Simulation summary

When Heusler TaCo2Al (+1% biaxial strain in the (001) plane, other dimensions held) is calculated with r²SCAN, the density of states within about 0.2 eV of the Fermi level is 0.205 states/eV per atom, the mean Fermi velocity is 4.836 10⁵ m/s, the spin polarisation near the Fermi level is 100 %, the largest spin moment on one atom is 1.179 μB, the energy relative to the unstrained cell is 3.724 meV/atom and the mean in-plane stress, positive in tension is 4.658 GPa. Experiment gives unstrained TaCo2Al (Fm-3m) an ordered moment of 0.75 μB (for Co).
We ran r²SCAN on the Ta-Rh compound Ta5Rh [Cmmm, no. 65] (+2% uniaxial strain along [100]) (remark: doubtful: the average over energy may be far from the value at the Fermi level itself, and can even change the other way) and found that its density of states within about 0.2 eV of the Fermi level is 0.683 states/eV per atom.